Simulation summary

| compound | space group | system | theory | remark | result | experimental value |
|---|---|---|---|---|---|---|
| WC-type NbN | - | at 12 GPa | GGA-PBEsol | - | a 2.899 Å; cell length c 2.829 Å; density 8.623 g/cm^3; mean distance to the closest neighbouring atom 2.191 Å; smallest first-neighbour distance of nitrogen 2.191 Å; longest N–X distance (X = first-shell neighbor) 2.191 Å | NbN (WC type, P-6m2) at ambient pressure: a = 2.95 Å (Nb-rich limit of homogeneity range); NbN (fcc, Fm-3m) at ambient pressure: density = 8.4 g/cm³ (298 K) |
| ZrTiGe2 | Pmmn | - | r²SCAN | doubtful: it includes the strain energy of another functional's geometry | formation energy per atom -0.56 eV/atom | - |
| monoclinic LaLuY$_{2}$O$_{6}$ | Pm | -2% uniaxial deformation along [010] | HSE | - | calculated minimum direct band gap 5.388 eV | - |
| tetragonal ordered In$_{0.25}$Ga$_{0.25}$Al$_{0.5}$P | P$\bar{4}$m2 | - | LDA | without LO-TO splitting | ω$_{max}$(Γ) 460 cm⁻¹ | - |
| siderite (FeCO3) | R-3c | - | GGA-PBE | - | V/N 9.8 Å³ per atom | volume = 9.77 Å³/atom (diffraction) |
| hexagonal LiFeN | P6$_{3}$mc | -0.75% uniaxial deformation along [0001] | GGA-PBEsol | - | average Poisson strain 0.063 % | - |
| CdI2 | - | sheet, +2.25% biaxial strain in its plane | GGA-PBEsol | - | softest optical mode frequency at q = 0 (negative if unstable) 49.92 cm⁻¹ | - |
| ordered MoS$_{1.5}$Se$_{0.5}$ | - | 2D slab, in-plane ε$_{xx}$ = ε$_{yy}$ = +0.5% | HSE06@PBE | doubtful | ionisation energy 5.68 eV | - |
| tetragonal ordered CuAl$_{0.5}$Ga$_{0.5}$S$_{2}$ | I$\bar{4}$ | -1% (001) biaxial strain | PBE0 | - | calculated band gap 3.14 eV | - |
| rhombohedral KHV$_{2}$O$_{6}$ | R3 | - | GW (G0W0 from PBE) | - | calculated minimum direct band gap 3.952 eV | - |
| WAsBr | - | 2D slab, in-plane ε$_{xx}$ = ε$_{yy}$ = +2% | GGA-PBEsol | - | strain energy 8.609 meV per atom; mean in-plane stress (σ$_{xx}$ + σ$_{yy}$)/2 (negative in compression) 2.228 N/m | - |
| wurtzite ZnTe | P6$_{3}$mc | +2.4% equibiaxial strain in (0001), other strain components zero | PBE+D3(BJ) | - | strain energy 10.36 meV per atom; avg. in-plane stress (+ = tension) 2.586 GPa | - |
| trigonal BeZnO$_{2}$ | P3m1 | - | GGA-PBE | without LO-TO splitting | ω$_{max}$(Γ) 821 cm⁻¹ | - |
| trigonal LiBS$_{2}$ | P3m1 | +1% uniaxial deformation along [0001] | HSE06@PBE | - | calculated minimum direct band gap 2.414 eV | - |
| antiperovskite Rh3ErC | - | - | GGA-PBEsol | doubtful: the run may have ended in a false, metastable or unconverged electronic or spin state | N(E) within ~0.2 eV of E$_{F}$ 3.875 states/eV per atom; DOS spin polarization near E$_{F}$ -91.37 %; maximum local spin moment 2.617 Bohr magnetons | - |
| Cu | Fm-3m | - | GGA-PBEsol | - | single-crystal elastic constant C44 103.0 GPa | C44 = 75.4 GPa (at room temperature, by averaging published measurements, on single crystals) |